[r²SCANh] Ba3Ta2O8 [R-3m]: electronic permittivity = 3.36, lowest optical vibration at Γ = -47 cm⁻¹, highest vibration at Γ, with the longitudinal shift = 899 cm⁻¹
[DFT (r2SCAN)] MoCr4 [I4/m]: largest atomic moment = 2.32 μB, magnetisation = 0.00 T, size of the spin polarisation at Fermi level = 0.00 %, lead of parallel spins over the best other order = -226 meV per magnetic atom
[DFT (r2SCAN)] SrAuGa [#44], (121) slab: surface energy = 0.76 J/m2
[r²SCAN, with independent particles] Ba2Ir3O8 [#12], gap: own, wavelength: 365, period: 100, width: 30, height: 150: film's refractive index n at 365 nm = 2.49, film's extinction coefficient k at 365 nm = 0.57
[DFT (r2SCAN)] CrHf4N5 [#166]: density = 12.57 g/cm³, energy above competing phases = 62 meV/atom, cohesive energy = 6.93 eV/atom, states at Fermi level = 0.28 per eV per atom
[DFT (r2SCAN)] CaSnCl4 [#12], (201) slab: surface energy = 0.05 J/m2
[DFT (r2SCAN)] Ni3Sn-type Ti3In: root-mean-square Fermi velocity = 2.29 10⁵ m/s, plasma frequency along a = 1.86 eV, plasma frequency along b = 1.86 eV, plasma frequency along c = 2.87 eV
[DFT (r2SCAN)] LaRhAl6 [#123]: product of λ and the phonons' mean square energy = 184.9 meV², logarithmic mean energy of the phonons that couple in r2SCAN, with any correction for spin-orbit coupling = 17.8 meV
[HSEsol] CsErZnSe3 [#63] (remark: 4f levels left out): computed band gap = 2.97 eV; vs lab value: optical gap 2.56 eV (for the face normal to the 10.9 Å axis, at an unstated temperature, by optical absorption, on a single crystal)
[phonons at Γ and the response to a field (r²SCAN+rVV10)] CaHgCd2Se4 [#121]: static permittivity, as AMSET was given it = 10.6, polar phonon's effective energy = 18 meV
[r²SCAN, at 300 K with vibrations] HfTa3C4 [#221]: volume at 300 K with vibrations by r2SCAN = 11.49 Å³ per atom
[hybrid DFT (HSE06)] CdBe2Se3 [Cmc21]: computed band gap = 3.43 eV